Within r2SCAN+U, La3O6V (Cmc21) is found to have an average volume per atom of 16.0 Å³/atom.

Within r2SCAN+rVV10, AuBaLaS3 (Cmcm) is found to have an average volume per atom of 25.6 Å³/atom.

GeO8Zr3 (I-42m) was studied in r²SCAN, where its average volume per atom equals 11.0 Å³/atom. Measurements on it find a volume of 10.91 Å³/atom (diffraction).

Within r²SCAN, CaCo2Ni3 (Cmmm) is found to have an average volume per atom of 13.7 Å³/atom.

Within r²SCAN, GeIrO4 (Cmmm) is found to have an average volume per atom of 10.1 Å³/atom.

Within r²SCAN, HgMn2Ti3 (P4/mmm) is found to have an average volume per atom of 16.1 Å³/atom.

As2K2Pd (Cmcm) was studied in r²SCAN, where its average volume per atom equals 28.2 Å³/atom.

Within HSE, CrO7SbY2 (Imma) is found to have an average volume per atom of 11.9 Å³/atom.

Within r2SCAN+rVV10, ClK3Te (P21/m) is found to have an average volume per atom of 38.9 Å³/atom.

Within r2SCAN+rVV10, GaPS5Sr2 (Pnma) (nonmagnetic calculation) is found to have an average volume per atom of 23.4 Å³/atom.

D88 Si3Zr5 was studied in r²SCAN, where its average volume per atom equals 19.3 Å³/atom. In experiments on Si3Zr5 (P63/mcm), the volume is 18.71 Å³/atom (diffraction).

Within r2SCANh, 1T-zirconium(IV) sulfide (P-3m1) (nonmagnetic calculation) is found to have an average volume per atom of 23.9 Å³/atom.

RhSn3 (Cmce) was studied in r²SCAN, where its average volume per atom equals 21.9 Å³/atom.

PS3Sc4 (Pm-3m) was studied in r²SCAN, where its average volume per atom equals 18.0 Å³/atom.

Within r²SCAN, FeLuO3 (P63cm) is found to have an average volume per atom of 12.0 Å³/atom. Measurements on FeLuO3 (Pnma) find a volume of 10.94 Å³/atom (diffraction).

BFe4Gd (P6/mmm) was studied in r²SCAN, where its average volume per atom equals 13.2 Å³/atom.